First-principles data

Q: What does r2SCAN give for NaMg₁₅Hf₁₅VB₆₄ [P6/mmm, No. 191] (remark: the magnetic order is undecided)?
A: The magnetization M is 0.01 μB/atom.

Q: What does r2SCAN give for SrZr₄N₆ [Cmcm, No. 63]?
A: The magnetization M is 0.00 μB/atom.

Q: What does r2SCAN give for ZnGaO(BO3) [Pnma]?
A: The magnetization M is 0.00 μB/atom.

Task: estimate the r²SCAN+rVV10 result for GdSc₂₂AlTe₁₂S₂₄ [Pm, No. 6] (remark: the magnetic order is undecided).
Answer: magnetization M 0.12 μB/atom

Q: What does r2SCAN give for ZrSnO₃ [R3̄, No. 148]?
A: The magnetization M is 0.00 μB/atom.

Q: What does r²SCAN+rVV10 give for Cs4Bi2O5 [P21/m]?
A: The magnetization M is 0.00 μB/atom.

Q: What does r2SCAN give for post-perovskite CaIrO₃ (remark: the magnetic order is undecided)?
A: The magnetization M is 0.00 μB/atom.
Experiment gives it a saturation moment per atom of 0.008 μB (polycrystal, 5 K, SQUID magnetometry).

Q: What does r2SCAN give for Zr₂TaRe₃ [R3̄m, No. 166]?
A: The magnetization M is 0.00 μB/atom.

Q: What does r2SCAN give for CaLaAlHfO₆ [P2₁, No. 4]?
A: The magnetization M is 0.00 μB/atom.

Q: What does r2SCAN give for YCuSeS [Pnma, No. 62]?
A: The magnetization M is 0.00 μB/atom.

Q: What does r2SCAN give for V₃Pd₂₅In₄ [Fm3̄m, No. 225] (remark: the magnetic order is undecided)?
A: The magnetization M is 0.19 μB/atom.

Q: What does r2SCAN give for Tb₃Ni₇B₂ [P6₃/mmc, No. 194] (remark: 4f moments left out)?
A: The magnetization M is 0.00 μB/atom.
As measured, Tb3Ni7B2 (P63/mmc) has a saturation moment per atom of 2.22 μB (4.2 K, at 7 T).